First-principles data

We ran MACE-MPA-0+D3(BJ) (machine-learned potential) on ZnInPS (R3m) and found that its lowest Γ-point phonon frequency excluding acoustic modes (imaginary reported as negative) is 62.20 cm⁻¹.
When Cu5SnSi (P4/mmm) (-3% [110] uniaxial strain) is calculated with PBEsol, the D(E) averaged from about 0.2 eV below to about 0.2 eV above EF is 0.283 states/eV per atom, the elastic strain energy is 3.917 meV/atom and the uniaxial stress σ (positive in tension) is -2.853 GPa.
When Y2Sc3Ga2N7 (I4mm) is calculated with r2SCAN, the average volume per atom is 12.1 Å^3/atom.
We ran r2SCAN on IrPtAg3Al5 (P4mm) (constrained to the IrPtNi3Al5 lattice) and found that its ⟨dNN⟩ is 2.520 Å and its avg. NN distance at the Ag site (14 neighbors) is 2.727 Å.
We ran SOGGA on HgCd3Se2Te2 (R3m) (under biaxial strain of -2% in the (10-10) plane) and found that its average volume per atom is 30.4 Å^3/atom.
When Ta2SnO6 (C2/c) (-4.5% biaxial strain in the (010) plane) is calculated with DD-RSH-CAM, the calculated smallest valence-to-conduction band gap at the same k-point is 3.259 eV.
When Ba2IrO4 (I4/mmm) (under biaxial strain of -2% in the (001) plane) is calculated with PBEsol, the calculated electronic band gap is 0.00 eV. In the lab, Ba2IrO4 (I4/mmm) shows a band gap of 0.11 eV (film, 295 K, optical absorption edge).
We ran MACE-MPA-0 (machine-learned potential) on RbSmO2 (R-3m) (-1.5% [0001] uniaxial strain) and found that its elastic strain energy is 1.407 meV/atom and its uniaxial stress σ (positive in tension) is -1.599 GPa.